Calculated properties

When CAS2 (CaAl2Si2O8) in P21 is calculated with DFT (r2SCAN) (remark: without LO-TO splitting), the highest phonon wavenumber at q = 0 (without LO–TO splitting) is 1120 cm-1. We ran DFT (r2SCAN) on Na2CdSnS4 in Pc (remark: without LO-TO splitting) and found that its highest phonon wavenumber at q = 0 (without LO–TO splitting) is 364 cm-1. When LiTlTe in Pnma is calculated with r2SCAN+rVV10 (remark: without LO-TO splitting), the highest phonon wavenumber at q = 0 (without LO–TO splitting) is 301 cm-1. We ran DFT (r2SCAN) on Th(UO2)6(SO4)8 in Fm-3 (remark: without LO-TO splitting) and found that its highest phonon wavenumber at q = 0 (without LO–TO splitting) is 1263 cm-1. We ran DFT (r2SCAN) on KTbCr2O8 in P212121 (remark: without LO-TO splitting) and found that its highest phonon wavenumber at q = 0 (without LO–TO splitting) is 1029 cm-1. When CaTaVO6 in Cm is calculated with r2SCAN+rVV10 (remark: without LO-TO splitting), the highest phonon wavenumber at q = 0 (without LO–TO splitting) is 907 cm-1. When orthorhombic bismuth triselenide is calculated with r2SCAN+rVV10 (remark: without LO-TO splitting), the highest phonon wavenumber at q = 0 (without LO–TO splitting) is 193 cm-1. As measured, it has a highest zone-centre phonon of 170 cm⁻¹ (orthorhombic Pnma (guanajuatite), 10 K, Raman spectroscopy). We ran DFT (r2SCAN) on Na2TlBiSe4 in R-3m (remark: without LO-TO splitting) and found that its highest phonon wavenumber at q = 0 (without LO–TO splitting) is 198 cm-1. When sodium magnesium trifluoride (NaMgF3) in I4/mcm is calculated with DFT (r2SCAN) (remark: without LO-TO splitting), the highest phonon wavenumber at q = 0 (without LO–TO splitting) is 548 cm-1. We ran hybrid DFT (HSE06) on sodium metaantimonite (NaSbO2) in C2/c (remark: without LO-TO splitting) and found that its highest phonon wavenumber at q = 0 (without LO–TO splitting) is 621 cm-1. We ran DFT (r2SCAN) on SrMgZn4P4 in P-3m1 (remark: without LO-TO splitting) and found that its highest phonon wavenumber at q = 0 (without LO–TO splitting) is 328 cm-1. We ran DFT (r2SCAN) on NaBrO2 in C2/c (remark: without LO-TO splitting) and found that its highest phonon wavenumber at q = 0 (without LO–TO splitting) is 710 cm-1.